DFT results

## gold
PBE results
average volume per atom: 17.9 Å³ per atom
observed: volume = 16.96 Å³/atom (diffraction)

## KNaFeF4 in I4mm, at 12 GPa
r2SCAN results
average volume per atom: 12.6 Å³ per atom